DFT results

formula  space group  system  functional  remark  result  experiment
CuAgSbO<sub>3</sub>  Pc  -  r²SCAN+D3(BJ)  doubtful  hole mass (harmonic mean over directions) 4.139 m_e  -
Mg3Sn2S3Te2  R3m  -  r2SCAN meta-GGA  -  mean electron mass 0.29 electron masses  -
BaAl<sub>2</sub>TiO<sub>6</sub>  R-3  lattice parameters set to BaAl<sub>2</sub>HfO<sub>6</sub> values  TASK  -  median energy of the optical transitions 10.20 eV  -
Cu<sub>3</sub>Se<sub>2</sub>  R32  -  SCAN  -  density of states within about 0.2 eV of the Fermi level 0.850 states/eV per atom  -
Ba<sub>4</sub>Zr<sub>3</sub>O<sub>10</sub>  I4/mmm  at 4 gigapascals  GAM  -  mean electron mass 0.56 electron masses  -
CsCl-type CaTe  -  at 1.5 gigapascals  DFT (PBEsol)  -  volume 28.0 Å³ per atom  CaTe (Fm-3m) at ambient pressure: volume = 31.93 Å³/atom (diffraction)
YPt<sub>2</sub>Al  P6<sub>3</sub>/mmc  -  DFT (PBEsol)  -  calculated band gap 0.00 eV  -
Ag<sub>2</sub>CdGeTe<sub>3</sub>Se  Cm  -  DFT (PBEsol)  -  energy of formation -0.14 eV per atom  -
Nb<sub>4</sub>TiC<sub>3</sub>  P6<sub>3</sub>/mmc  -  vdW-DF2  -  density of states within about 0.4 eV of the Fermi level 0.675 states/eV per atom  -
MoSe2  C2/m  +2.25% biaxial strain in the (100) plane, other dimensions held  r²SCAN+rVV10  -  energy relative to the unstrained cell 14.42 meV/atom; mean in-plane stress, positive in tension 4.635 GPa  -
Pd<sub>2</sub>In<sub>3</sub>  P-3m1  -  r2SCAN meta-GGA  -  lattice constant a 4.560 Å; lattice constant c 5.569 Å; density 9.227 g/cm³; mean distance to the nearest neighbour 2.759 Å  a = 4.52, c = 5.49 Å (D5_13)
SnH<sub>4</sub>  I-43m  -  HSE06+D3  doubtful: two programs disagree under rev-vdW-DF2  calculated band gap 6.99 eV  -